Simulation summary

[r2SCAN meta-GGA] WSSe in Cm, no. 8: computed bandgap energy = 1.0 eV [measured: WSSe (P3m1): optical gap 1.89 eV (film, 1 layer, 4 K, reflectance contrast and photoluminescence)]
[DFT (PBEsol)] Na6BiP (sodium bismuth phosphide) in P-6m2, no. 187, 1 + 1 superlattice: computed bandgap energy = 0.0 eV
[DFT (PBEsol)] AlB2P2As in I-4m2: computed bandgap energy = 0.4 eV
[LDA (VWN)] TiSnO4 in Cmmm, 1 + 1 superlattice: computed bandgap energy = 1.6 eV
[r2SCAN meta-GGA] Ta2HfNbV2C4 in Pc, 2 + 2 superlattice: computed bandgap energy = 0.0 eV
[DFT-LDA] ordered In0.75Ga0.25Te0.5Se0.25S0.25 in P3m1, no. 156, 2 + 2 superlattice: computed bandgap energy = 0.3 eV
[B3LYP+D3(BJ)-ATM] GdScO3 (gadolinium scandium oxide) in P3m1, no. 156, 1 + 1 superlattice (remark: doubtful: the step to a band edge, which was taken from another method's bands, may not hold here): computed bandgap energy = 5.7 eV
[HSE06 hybrid DFT] ordered Sn0.25Ge0.75Se in Cm, no. 8 (remark: doubtful: the gap is so narrow that the bands may be crossed or inverted): computed bandgap energy = 0.1 eV
[rev-vdW-DF2] TiMo2RuN2 (titanium molybdenum ruthenium nitride) in Imm2, no. 44: computed bandgap energy = 0.0 eV
[r2SCAN+rVV10] Cs2CdPbBr3Cl3 in R3m, no. 160, 1 + 1 superlattice: computed bandgap energy = 2.6 eV
[r2SCAN meta-GGA] CaBr2 in Fm-3m: computed bandgap energy = 4.4 eV
[r2SCAN meta-GGA] ordered Cd0.75Hg0.25S0.5Te0.5 in P3m1, no. 156 (remark: doubtful: the gap is so narrow that the bands may be crossed or inverted): computed bandgap energy = 0.1 eV
[HSE06@PBE] SrMgF4 in P4/mmm: computed bandgap energy = 8.0 eV
[rVV10] Mg2PI in R3m, no. 160: computed bandgap energy = 1.0 eV
[DFT (PBEsol)] HfZrNbN3 in P3m1: computed bandgap energy = 0.0 eV
[rSCAN] intermetallic AgPt in P3m1, no. 156, 4 + 4 superlattice: computed bandgap energy = 0.0 eV
[DFT-LDA] ScInGaN3 (scandium indium gallium nitride) in Imm2, no. 44: computed bandgap energy = 1.0 eV
[HSE06@PBE] Li2TaNbO6 in R3, 2 + 2 superlattice: computed bandgap energy = 5.5 eV
[PBE+D3(BJ)] MoTe2 (molybdenum telluride), free-standing 2D crystal, two layers, turned 180°, Te over Te: computed bandgap energy = 1.1 eV
[PBE+D3(BJ)] ordered WS1.5Se0.5 in P3m1, no. 156: computed bandgap energy = 0.8 eV
[HSEsol] Cs2TlInCl6 (cesium thallium indium chloride) in Fm-3m, no. 225, 1 + 1 superlattice: computed bandgap energy = 3.3 eV
[DFT (PBEsol)] BaCaZrNbO6 in Amm2, no. 38, 2 + 2 superlattice: computed bandgap energy = 0.0 eV
[r2SCAN meta-GGA] AuCuPd in P2/m, 1 + 1 superlattice: computed bandgap energy = 0.0 eV
[HSEsol] ordered Sc0.5In0.5N in R-3m, no. 166: computed bandgap energy = 3.0 eV
[r2SCAN+D3(BJ)] Mg2CdAs2 in P-4m2: computed bandgap energy = 0.0 eV
[PBE0] ordered Cs0.5Rb0.5SnBr3 in P4/mmm, no. 123, 2 + 2 superlattice: computed bandgap energy = 1.8 eV
[RPBE] In2MnAlO6 (indium manganese aluminum oxide) in P-6m2, no. 187, 1 + 1 superlattice: computed bandgap energy = 0.0 eV
[HSEsol] PtSe2 (platinum selenide), free-standing 2D crystal, two layers, turned 180°, Se over a deeper Se: computed bandgap energy = 1.0 eV
[HSE06@PBE] Tl2O (thallium oxide), free-standing 2D crystal, two layers, parallel, Tl over Tl: computed bandgap energy = 1.1 eV
[HSE06@PBE] PtS2, sheet: computed bandgap energy = 2.7 eV
[r2SCAN meta-GGA] CuPt-ordered GaP0.5As0.5 in R3m, no. 160: computed bandgap energy = 1.5 eV [measured: GaP0.5As0.5 (alloy, F-43m): band gap 2.0 eV (300 K)]
[DFT-LDA] ordered Zr2CSe0.5S0.5 in P-3m1, no. 164, 2 + 2 superlattice: computed bandgap energy = 0.0 eV